First-principles data

Compound & Space group & Case & expt. & Theory & Result \\
\hline
K$_{2}$Mn$_{6}$O$_{7}$ & No. 136 & - & - & PBE+U & lattice parameter a 11.20 Å; cell parameter along the c axis 3.555 Å \\
NiPS$_{3}$ & No. 12 & +2% (001) biaxial strain & NiPS3 (C2/m): optical gap 1.8 eV (roughly, the onset of absorption above weak d–d peaks, between 10 and 400 K, by spectroscopic ellipsometry, on a single crystal) & vdW-DF-cx & calculated VBM–CBM gap 0.31 eV \\